C6H4SBr2 (P21/c): theory against experiment

Volume. Calculations give 13.94 Å³/atom with r2SCAN+rVV10, 14.21 Å³/atom with PET-MAD-S 1.6+D3(BJ) (machine-learned potential), 14.15 Å³/atom with r2SCAN+D3(BJ), 15.02 Å³/atom with HSE06+D3 and 14.02 Å³/atom with rVV10. In the lab it is 14.62 Å³/atom (173 K, diffraction).